{"compound": "M-YTaO4", "space_group": "C2/c", "system": "pressurized to 1.5 GPa", "method": "HSE06", "calculated electronic band gap [eV]": 5.74, "measured": "YTaO4 (C2/c) at ambient pressure: band gap 5.0 eV (transmittance)"}
{"compound": "CaAg4Zn2", "space_group": "I4/mmm", "method": "HSE06", "lowest q = 0 optical phonon frequency ν_opt (minus sign if imaginary) [cm^-1]": 50.91}
{"compound": "Ir3PtRh4", "space_group": "R-3m", "method": "HSE06", "calculated electronic band gap [eV]": 0.00}
{"compound": "CdZrIrNi", "space_group": "F-43m", "method": "r²SCAN", "volume [Å^3/atom]": 16.3}
{"compound": "Sb3AsO4F4", "space_group": "P1", "method": "r2SCAN+D3(BJ)", "remark": "doubtful: it relaxed to a cell whose proportions differ from the given one's by over 8%", "volume [Å^3/atom]": 16.6}
{"compound": "KAuSe2", "space_group": "P4/mbm", "system": "ε_biax = -2% in the (100) plane", "method": "HISS", "volume [Å^3/atom]": 27.6, "measured": "unstrained KAuSe2 (P4/mbm): volume 27.16 Å³/atom (diffraction)"}
{"compound": "Zn2SeTe", "space_group": "I-42d", "method": "PBEsol", "remark": "doubtful", "low-frequency dielectric constant": 11.1}
{"compound": "Mn2CoGe", "space_group": "F-43m", "system": "under biaxial strain of -3% in the (001) plane, other dimensions fixed", "method": "HSE06", "remark": "doubtful: the run may have ended in a false, metastable or unconverged electronic or spin state", "lowest q = 0 optical phonon frequency ν_opt (minus sign if imaginary) [cm^-1]": 176.3}
{"compound": "ZnTlAlSe3Te", "space_group": "P1", "method": "r²SCAN", "volume [Å^3/atom]": 27.9}
{"compound": "NbPt2SSe5", "space_group": "P3m1", "method": "rVV10", "volume [Å^3/atom]": 22.2}
{"compound": "chalcopyrite ZnGeAs2", "system": "ε_biax = +2.4% in the (110) plane", "method": "LC-ωPBE", "calculated direct band gap [eV]": 5.325, "E_strain [meV per atom]": 14.32, "mean biaxial stress (tension positive) [GPa]": 4.342, "measured": "unstrained ZnGeAs2 (chalcopyrite, I-42d): band gap 1.16 eV"}
{"compound": "TlNaCu2Se2", "space_group": "P-3m1", "system": "on the lattice of KNaCu2Se2", "method": "LAK", "calculated electronic band gap [eV]": 0.48}